{"formula": "orthorhombic BeHgMnSe₃", "sg": "Imm2, no. 44", "xc": "DFT (LDA)", "remark": "not the ground state", "net magnetic moment [μB per atom]": 0.83}
{"formula": "VCl2", "sg": "C2/m", "case": "+4.5% shear strain between [010] and [001]", "xc": "MVS", "net magnetic moment [μB per atom]": 0.00}
{"formula": "rhombohedral erbium orthoaluminate", "sg": "R-3c, no. 167", "xc": "PBEsol+U+D4", "net magnetic moment [μB per atom]": 0.60}
{"formula": "rhombohedral Ce₂TiAlO₆", "sg": "R-3, no. 148", "xc": "DFT-r2SCAN", "net magnetic moment [μB per atom]": 0.30}
{"formula": "tetrataenite (NiFe)", "case": "ε_[100] = +1.5%, uniaxial", "xc": "DFT-HSE06", "net magnetic moment [μB per atom]": 2.06, "experiment": "unstrained Fe0.5Ni0.5 (alloy, Fm-3m): saturation moment per atom 1.65 μB (magnetisation)"}
{"formula": "hexagonal ErHBr₂", "sg": "P6₃/mmc, no. 194", "xc": "LDA+U", "net magnetic moment [μB per atom]": 0.75}
{"formula": "D019 Fe₃Sn", "sg": "P6₃/mmc, no. 194", "xc": "r2SCAN+rVV10", "net magnetic moment [μB per atom]": 1.98, "experiment": "saturation moment per atom 1.7 μB (single crystal, 2 K, SQUID magnetometry)"}
{"formula": "tetragonal MnNbPt₂", "sg": "P4/mmm, no. 123", "xc": "DFT (LDA)", "net magnetic moment [μB per atom]": 0.44}
{"formula": "WRu", "sg": "Pm-3m", "case": "on the lattice of TiRu", "xc": "DFT-PBEsol", "remark": "doubtful", "net magnetic moment [μB per atom]": 0.30}
{"formula": "hexagonal MnCoGe", "sg": "P6₃/mmc, no. 194", "case": "+1.6% equibiaxial strain in (10-10)", "xc": "DFT (LDA)", "net magnetic moment [μB per atom]": 1.07, "experiment": "unstrained MnCoGe (P63/mmc): net moment 0.927 μB/atom"}
{"formula": "DyTi2Co2", "sg": "I4/mmm", "xc": "BEEF-vdW", "remark": "doubtful: the run may have ended in a false, metastable or unconverged electronic or spin state", "net magnetic moment [μB per atom]": 0.98}
{"formula": "rhombohedral Er₂BiTe", "sg": "R-3m, no. 166", "case": "constrained to the Y₂BiTe lattice", "xc": "WC", "net magnetic moment [μB per atom]": 1.23}
{"formula": "hexagonal Ta₂Ti₃CN₄", "sg": "P-6m2, no. 187", "xc": "DFT (LDA)", "net magnetic moment [μB per atom]": 0.00}
{"formula": "tetragonal FeCo₂PdN", "sg": "P4/mmm, no. 123", "case": "shear strain of +1.12% between the [110] and [001] directions", "xc": "DFT-PBEsol", "net magnetic moment [μB per atom]": 1.19}
{"formula": "orthorhombic WV₂C₃", "sg": "Amm2, no. 38", "xc": "mBEEF", "net magnetic moment [μB per atom]": 0.25}
{"formula": "trigonal NbMoSeTe₃", "sg": "P3m1, no. 156", "case": "under biaxial strain of +3% in the (0001) plane, other dimensions fixed", "xc": "rMGGAC", "net magnetic moment [μB per atom]": 0.14}
{"formula": "Cs2CoRhS4", "sg": "Imm2", "xc": "DFT-HSE06", "net magnetic moment [μB per atom]": 0.25}
{"formula": "tetragonal TaMnIr₂", "sg": "P4/mmm, no. 123", "xc": "optB88-vdW", "net magnetic moment [μB per atom]": 0.43}
{"formula": "trigonal Ta₂Ti₃C₂N₃", "sg": "P3m1, no. 156", "xc": "DFT-HSE06", "net magnetic moment [μB per atom]": 0.19}
{"formula": "cubic Mn₂CoAl", "sg": "F-43m, no. 216", "case": "shear strain of +3% between the [110] and [001] directions", "xc": "TASK", "remark": "doubtful: the run may have ended in a false, metastable or unconverged electronic or spin state", "net magnetic moment [μB per atom]": 2.05, "experiment": "unstrained Mn2CoAl (inverse Heusler, F-43m): saturation moment per atom 0.5 μB"}
{"formula": "tetragonal GdInAl₃", "sg": "I4mm, no. 107", "xc": "DFT-PBEsol", "remark": "not the ground state", "net magnetic moment [μB per atom]": 1.39}
{"formula": "FeCo2Ga", "sg": "Fm-3m", "case": "+1.6% biaxial strain in the (001) plane", "xc": "DFT (LDA)", "net magnetic moment [μB per atom]": 1.27, "experiment": "unstrained FeCo2Ga (Fm-3m): saturation moment per atom 1.29 μB"}
{"formula": "tetragonal LiFeCl₄", "sg": "I-4, no. 82", "xc": "DFT-HSE06", "remark": "doubtful: it relaxed to a cell whose proportions differ from the given one's by over 8%", "net magnetic moment [μB per atom]": 0.83}
{"formula": "γ′-trinickel aluminide", "xc": "DFT-r2SCAN", "net magnetic moment [μB per atom]": 0.22, "experiment": "net moment 0.0563 μB/atom (at a low temperature)"}